DFT results

Calculations on a (010) slab of double perovskite Sr$_{2}$InReO$_{6}$ (8.6 Å thick) with DFT-r2SCAN yield a largest spin moment on one atom of 1.073 μB.
Calculations on HfVF6 in Fm-3m with DFT-PBEsol yield a largest spin moment on one atom of 2.314 μB.
With HISS, we obtain for a (110) slab of ScInMnSe$_{3}$ in Cmcm, #63 (3.7 Å thick) (remark: not the ground state) a largest spin moment on one atom of 4.347 μB.
Calculations on Rb$_{2}$VAs$_{2}$ in Ibam, #72 with optPBE-vdW yield a largest spin moment on one atom of 1.209 μB.
Calculations on the (001) surface of NaCuF3 in Pnma (10.7 Å film) with PBEsol+U (remark: doubtful: the run may have ended in a false, metastable or unconverged electronic or spin state) yield a largest spin moment on one atom of 0.000 μB.
With DFT-PBEsol, we obtain for Cs$_{4}$IrO$_{4}$ in C2/m, #12 a largest spin moment on one atom of 1.256 μB.
Calculations on InMn$_{2}$GaO$_{6}$ in R3, #146 with DFT-PBEsol yield a largest spin moment on one atom of 3.822 μB.
With DFT-r2SCAN, we obtain for Vac$_{Cu}^{×}$ in LiCuAl$_{2}$Se$_{4}$ in I$\bar{4}$2m, #121 (32-site supercell) a largest spin moment on one atom of 0.159 μB.
With TASK, we obtain for α-NiMoO4 in C2/m a largest spin moment on one atom of 1.692 μB. Measurements on NiMoO4 (C2/m) find an ordered moment of 1.45 μB (for Ni, 1.5 K, neutron powder diffraction).
With DFT (LDA), we obtain for V$_{3}$GaO$_{8}$ in P1, #1 a largest spin moment on one atom of 0.988 μB.
With DFT-PBEsol, we obtain for a neutral Cl vacancy in KLiCu2Cl4 in I222 (32-atom cell) (remark: doubtful: the result may have an error that comes from the set-up or the analysis) a largest spin moment on one atom of 0.138 μB.
With DFT-HSE06, we obtain for NaGdSe$_{2}$ in R$\bar{3}$m, #166 a largest spin moment on one atom of 7.030 μB.